Calculations on AgCuCr2Se4 [Cm] (+3% biaxial strain in the (001) plane) with MACE-MPA-0 (machine-learned potential) yield a volume of 21.3 Å3/atom.
With PBEsol, we obtain for Ba2SnPbO6 [Fm-3m] a volume of 14.8 Å3/atom.
Calculations on 14H-silicon carbide (under biaxial strain of -1.5% in the (10-10) plane) with PET-OMat-S (machine-learned potential) yield a volume of 10.2 Å3/atom. Measurements on unstrained SiC (P3m1) find a volume of 10.35 Å³/atom (diffraction).
With r2SCAN, we obtain for tetragonal Ta2BaLi2O7 [I4/mmm] (under uniaxial strain of +0.75% in the [110] direction) a volume of 12.1 Å3/atom.
Calculations on hexagonal Bi4KO6I [P6/mmm] with r2SCAN yield a volume of 25.8 Å3/atom.
With RPBE, we obtain for rock-salt ScBi [Fm-3m] a volume of 28.4 Å3/atom.
With r2SCAN, we obtain for hexagonal ordered Zr0.5Ti0.5N [P-6m2] a volume of 10.8 Å3/atom.
Calculations on hexagonal MnCa6N5 [P6_3/mcm] (ferromagnetic (0001) sheets with alternating magnetization) with PBEsol yield a volume of 16.7 Å3/atom.
With r2SCAN, we obtain for monoclinic Y2LuLaO6 [Pm] (under uniaxial strain of -3% in the [010] direction) a volume of 14.0 Å3/atom.
Calculations on wurtzite indium(III) phosphide with PBE yield a volume of 26.4 Å3/atom. When InP (F-43m) is measured, the volume is 25.27 Å³/atom (diffraction).
Calculations on tetragonal Pb3S2Se [I4/mmm] (under biaxial strain of +2.4% in the (001) plane) with PBE yield a volume of 29.3 Å3/atom.
With PET-OMat-S (machine-learned potential), we obtain for CrB [Cmcm] (-2% uniaxial strain along [010]) a volume of 8.2 Å3/atom. In the lab, unstrained CrB (Cmcm) shows a volume of 8.55 Å³/atom (diffraction).
Calculations on rhombohedral Ni4PtFe3 [R-3m] (under biaxial strain of +2.25% in the (0001) plane) with PBEsol yield a volume of 11.8 Å3/atom.
Calculations on hexagonal InAg [P-6m2] with PBE yield a volume of 21.4 Å3/atom.
With PBE, we obtain for B2 PtHf [Pm-3m] a volume of 18.6 Å3/atom. Measurements on it find a volume of 16.85 Å³/atom (diffraction).
Calculations on tetragonal Hg2CaSb2 [I4/mmm] with PBEsol (remark: doubtful) yield a volume of 27.9 Å3/atom.